DFT results

a learned potential, on a structure that the potential relaxed and DFT didn't run on IrPt2Be2Zn (P4/mmm) finished: volume of the MLFF-optimized structure without DFT optimization = 11.91 Å³ per atom, MLIP formation energy (MLIP-relaxed structure, no DFT relaxation) = -0.651 eV/atom, MLIP energy above competing phases (MLIP-relaxed structure, no DFT relaxation) = 40 meV per atom
a learned potential, on a structure that the potential relaxed and DFT didn't run on IrBeAl (Cmcm) finished: volume of the MLFF-optimized structure without DFT optimization = 12.89 Å³ per atom, MLIP formation energy (MLIP-relaxed structure, no DFT relaxation) = -0.594 eV/atom, MLIP energy above competing phases (MLIP-relaxed structure, no DFT relaxation) = 202 meV per atom
a learned potential, on a structure that the potential relaxed and DFT didn't run on Cs2Sn2O5 (Cm) finished: volume of the MLFF-optimized structure without DFT optimization = 19.46 Å³ per atom, MLIP formation energy (MLIP-relaxed structure, no DFT relaxation) = -1.796 eV/atom, MLIP energy above competing phases (MLIP-relaxed structure, no DFT relaxation) = 110 meV per atom
a learned potential, on a structure that the potential relaxed and DFT didn't run on BaCu9P2 (I4/mmm) finished: volume of the MLFF-optimized structure without DFT optimization = 14.65 Å³ per atom, MLIP formation energy (MLIP-relaxed structure, no DFT relaxation) = -0.234 eV/atom, MLIP energy above competing phases (MLIP-relaxed structure, no DFT relaxation) = 33 meV per atom
a learned potential, on a structure that the potential relaxed and DFT didn't run on Mg2IrH4 (P4/mmm) finished: volume of the MLFF-optimized structure without DFT optimization = 9.75 Å³ per atom, MLIP formation energy (MLIP-relaxed structure, no DFT relaxation) = -0.303 eV/atom, MLIP energy above competing phases (MLIP-relaxed structure, no DFT relaxation) = 75 meV per atom
a learned potential, on a structure that the potential relaxed and DFT didn't run on YSnSbO6 (P312) finished: volume of the MLFF-optimized structure without DFT optimization = 12.84 Å³ per atom, MLIP formation energy (MLIP-relaxed structure, no DFT relaxation) = -2.474 eV/atom, MLIP energy above competing phases (MLIP-relaxed structure, no DFT relaxation) = 23 meV per atom
a learned potential, on a structure that the potential relaxed and DFT didn't run on Y2B3H (R-3m) finished: volume of the MLFF-optimized structure without DFT optimization = 11.74 Å³ per atom, MLIP formation energy (MLIP-relaxed structure, no DFT relaxation) = -0.636 eV/atom, MLIP energy above competing phases (MLIP-relaxed structure, no DFT relaxation) = 47 meV per atom
a learned potential, on a structure that the potential relaxed and DFT didn't run on Pd2AgH2 (I4/mmm) finished: volume of the MLFF-optimized structure without DFT optimization = 10.04 Å³ per atom, MLIP formation energy (MLIP-relaxed structure, no DFT relaxation) = -0.067 eV/atom, MLIP energy above competing phases (MLIP-relaxed structure, no DFT relaxation) = 10 meV per atom
a learned potential, on a structure that the potential relaxed and DFT didn't run on NaZnNi2O4 (P42/mmc) finished: volume of the MLFF-optimized structure without DFT optimization = 9.35 Å³ per atom, MLIP formation energy (MLIP-relaxed structure, no DFT relaxation) = -1.323 eV/atom, MLIP energy above competing phases (MLIP-relaxed structure, no DFT relaxation) = 136 meV per atom
a learned potential, on a structure that the potential relaxed and DFT didn't run on Ba3SnN (Cmcm) finished: volume of the MLFF-optimized structure without DFT optimization = 32.57 Å³ per atom, MLIP formation energy (MLIP-relaxed structure, no DFT relaxation) = -0.593 eV/atom, MLIP energy above competing phases (MLIP-relaxed structure, no DFT relaxation) = 86 meV per atom
a learned potential, on a structure that the potential relaxed and DFT didn't run on LiSnF3 (P4/nmm) finished: volume of the MLFF-optimized structure without DFT optimization = 14.05 Å³ per atom, MLIP formation energy (MLIP-relaxed structure, no DFT relaxation) = -2.696 eV/atom, MLIP energy above competing phases (MLIP-relaxed structure, no DFT relaxation) = 13 meV per atom
a learned potential, on a structure that the potential relaxed and DFT didn't run on SrS4O13 (C2/c) finished: volume of the MLFF-optimized structure without DFT optimization = 17.71 Å³ per atom, MLIP formation energy (MLIP-relaxed structure, no DFT relaxation) = -1.658 eV/atom, MLIP energy above competing phases (MLIP-relaxed structure, no DFT relaxation) = 46 meV per atom
a learned potential, on a structure that the potential relaxed and DFT didn't run on Li6Zr2Pt4Cd3 (I4/mmm) finished: volume of the MLFF-optimized structure without DFT optimization = 16.42 Å³ per atom, MLIP formation energy (MLIP-relaxed structure, no DFT relaxation) = -0.540 eV/atom, MLIP energy above competing phases (MLIP-relaxed structure, no DFT relaxation) = 32 meV per atom
a learned potential, on a structure that the potential relaxed and DFT didn't run on AgSn4PTe4 (I4/m) finished: volume of the MLFF-optimized structure without DFT optimization = 27.33 Å³ per atom, MLIP formation energy (MLIP-relaxed structure, no DFT relaxation) = -0.150 eV/atom, MLIP energy above competing phases (MLIP-relaxed structure, no DFT relaxation) = 103 meV per atom
a learned potential, on a structure that the potential relaxed and DFT didn't run on Hf2Nb2RuZn (P4mm) finished: volume of the MLFF-optimized structure without DFT optimization = 17.54 Å³ per atom, MLIP formation energy (MLIP-relaxed structure, no DFT relaxation) = -0.280 eV/atom, MLIP energy above competing phases (MLIP-relaxed structure, no DFT relaxation) = 68 meV per atom
a learned potential, on a structure that the potential relaxed and DFT didn't run on Li3BO3 (Pnma) finished: volume of the MLFF-optimized structure without DFT optimization = 9.17 Å³ per atom, MLIP formation energy (MLIP-relaxed structure, no DFT relaxation) = -2.504 eV/atom, MLIP energy above competing phases (MLIP-relaxed structure, no DFT relaxation) = 35 meV per atom; vs experiment: Li3BO3 (P21/c): volume = 8.74 Å³/atom (diffraction)
a learned potential, on a structure that the potential relaxed and DFT didn't run on Ba2MgMoN4 (Fddd) finished: volume of the MLFF-optimized structure without DFT optimization = 18.31 Å³ per atom, MLIP formation energy (MLIP-relaxed structure, no DFT relaxation) = -0.617 eV/atom, MLIP energy above competing phases (MLIP-relaxed structure, no DFT relaxation) = 298 meV per atom
a learned potential, on a structure that the potential relaxed and DFT didn't run on ScTaO3F2 (Pc) finished: volume of the MLFF-optimized structure without DFT optimization = 12.93 Å³ per atom, MLIP formation energy (MLIP-relaxed structure, no DFT relaxation) = -3.591 eV/atom, MLIP energy above competing phases (MLIP-relaxed structure, no DFT relaxation) = 76 meV per atom
a learned potential, on a structure that the potential relaxed and DFT didn't run on K3Be4P5O18 (C2) finished: volume of the MLFF-optimized structure without DFT optimization = 13.25 Å³ per atom, MLIP formation energy (MLIP-relaxed structure, no DFT relaxation) = -2.769 eV/atom, MLIP energy above competing phases (MLIP-relaxed structure, no DFT relaxation) = 26 meV per atom
a learned potential, on a structure that the potential relaxed and DFT didn't run on CaSn2F6 (P1) finished: volume of the MLFF-optimized structure without DFT optimization = 15.40 Å³ per atom, MLIP formation energy (MLIP-relaxed structure, no DFT relaxation) = -2.996 eV/atom, MLIP energy above competing phases (MLIP-relaxed structure, no DFT relaxation) = 10 meV per atom; vs experiment: CaSn2F6 (P-1): volume = 16.73 Å³/atom (diffraction)
a learned potential, on a structure that the potential relaxed and DFT didn't run on K2Hg3Sn2F12 (C2/m) finished: volume of the MLFF-optimized structure without DFT optimization = 16.50 Å³ per atom, MLIP formation energy (MLIP-relaxed structure, no DFT relaxation) = -2.375 eV/atom, MLIP energy above competing phases (MLIP-relaxed structure, no DFT relaxation) = 12 meV per atom
a learned potential, on a structure that the potential relaxed and DFT didn't run on BaGa4B5 (P4/mmm) finished: volume of the MLFF-optimized structure without DFT optimization = 14.26 Å³ per atom, MLIP formation energy (MLIP-relaxed structure, no DFT relaxation) = -0.294 eV/atom, MLIP energy above competing phases (MLIP-relaxed structure, no DFT relaxation) = 32 meV per atom
a learned potential, on a structure that the potential relaxed and DFT didn't run on Li2Be3Si (Cmcm) finished: volume of the MLFF-optimized structure without DFT optimization = 10.98 Å³ per atom, MLIP formation energy (MLIP-relaxed structure, no DFT relaxation) = -0.001 eV/atom, MLIP energy above competing phases (MLIP-relaxed structure, no DFT relaxation) = 146 meV per atom
a learned potential, on a structure that the potential relaxed and DFT didn't run on Li4TeBr2 (R-3m) finished: volume of the MLFF-optimized structure without DFT optimization = 23.42 Å³ per atom, MLIP formation energy (MLIP-relaxed structure, no DFT relaxation) = -1.509 eV/atom, MLIP energy above competing phases (MLIP-relaxed structure, no DFT relaxation) = 37 meV per atom
a learned potential, on a structure that the potential relaxed and DFT didn't run on NaCa3NbN4 (I41/a) finished: volume of the MLFF-optimized structure without DFT optimization = 17.02 Å³ per atom, MLIP formation energy (MLIP-relaxed structure, no DFT relaxation) = -0.993 eV/atom, MLIP energy above competing phases (MLIP-relaxed structure, no DFT relaxation) = 35 meV per atom
a learned potential, on a structure that the potential relaxed and DFT didn't run on LiPd2Ge (Cmmm) finished: volume of the MLFF-optimized structure without DFT optimization = 13.95 Å³ per atom, MLIP formation energy (MLIP-relaxed structure, no DFT relaxation) = -0.505 eV/atom, MLIP energy above competing phases (MLIP-relaxed structure, no DFT relaxation) = 139 meV per atom
a learned potential, on a structure that the potential relaxed and DFT didn't run on Cd2SbCl (I-42d) finished: volume of the MLFF-optimized structure without DFT optimization = 31.51 Å³ per atom, MLIP formation energy (MLIP-relaxed structure, no DFT relaxation) = -0.438 eV/atom, MLIP energy above competing phases (MLIP-relaxed structure, no DFT relaxation) = 106 meV per atom
a learned potential, on a structure that the potential relaxed and DFT didn't run on NaNb3B8 (P6/mmm) finished: volume of the MLFF-optimized structure without DFT optimization = 9.24 Å³ per atom, MLIP formation energy (MLIP-relaxed structure, no DFT relaxation) = -0.538 eV/atom, MLIP energy above competing phases (MLIP-relaxed structure, no DFT relaxation) = 51 meV per atom
a learned potential, on a structure that the potential relaxed and DFT didn't run on ErNb4C5 (C2/m) finished: volume of the MLFF-optimized structure without DFT optimization = 11.65 Å³ per atom, MLIP formation energy (MLIP-relaxed structure, no DFT relaxation) = -0.663 eV/atom, MLIP energy above competing phases (MLIP-relaxed structure, no DFT relaxation) = -7 meV per atom
a learned potential, on a structure that the potential relaxed and DFT didn't run on ReCu3Al4 (Im-3m) finished: volume of the MLFF-optimized structure without DFT optimization = 13.26 Å³ per atom, MLIP formation energy (MLIP-relaxed structure, no DFT relaxation) = -0.200 eV/atom, MLIP energy above competing phases (MLIP-relaxed structure, no DFT relaxation) = 70 meV per atom
a learned potential, on a structure that the potential relaxed and DFT didn't run on Li3Al2Nb3O12 (Pc) finished: volume of the MLFF-optimized structure without DFT optimization = 9.87 Å³ per atom, MLIP formation energy (MLIP-relaxed structure, no DFT relaxation) = -2.909 eV/atom, MLIP energy above competing phases (MLIP-relaxed structure, no DFT relaxation) = 65 meV per atom
a learned potential, on a structure that the potential relaxed and DFT didn't run on Pt4B (R3c) finished: volume of the MLFF-optimized structure without DFT optimization = 13.80 Å³ per atom, MLIP formation energy (MLIP-relaxed structure, no DFT relaxation) = -0.059 eV/atom, MLIP energy above competing phases (MLIP-relaxed structure, no DFT relaxation) = 65 meV per atom